First-principles data

| compound | space group | system | expt. | functional | result |
|---|---|---|---|---|---|
| Y$_2$OS$_2$ | Cmc2$_1$, No. 36 | - | - | r2SCAN+D3(BJ) | density 4.435 g/cm^3; mean NN distance 2.434 Å; lattice parameter along the a axis 3.788 Å; unit-cell edge length c 6.993 Å; average first-shell bond length around the Y site 2.500 Å |
| Zr$_2$TaCN | C2, No. 5 | - | - | r2SCAN meta-GGA | EPC constant λ 0.338; mean free path of electrons at 300 K 6.100 nm |
| HfZr3O | Pm-3m | - | - | r2SCAN meta-GGA | density of states within about 0.2 eV of the Fermi energy 0.702 states/eV per atom; Drude plasma energy ħω_p averaged over directions 4.624 eV; direction-averaged resistivity scaling figure of merit (ρ$_{0λ}$) 11.17 10⁻¹⁶ Ω m² |
| NaLiMgSe2 | P3m1 | - | - | DFT (PBEsol) | mean atomic volume 21.9 Å³ per atom |
| Na$_2$AuCoO$_4$ | Cm, No. 8 | -0.75% (100) biaxial strain | - | OFR2 | magnetization M 0.00 Bohr magnetons per atom |
| LiNbO3-type LiTaO$_3$ | - | - | refractive index = 2.176 (single crystal, n0) | HSE06+BSE | ground-state direct-exciton binding energy 0.565 eV; excitation energy of the lowest-lying bright excitonic state 4.513 eV; real part of the complex refractive index at 589 nm with excitonic effects 2.367 |
| K2InGaH4 | Amm2 | - | - | HISS | computed smallest valence-to-conduction band gap at the same k-point 1.931 eV |
| Zn$_3$CdS$_4$ | P-43m, No. 215 | - | Cd0.25Zn0.75S (alloy, P63mc): band gap = 3.2 eV (film, optical absorption) | HSE06 hybrid DFT | computed bandgap energy 2.96 eV |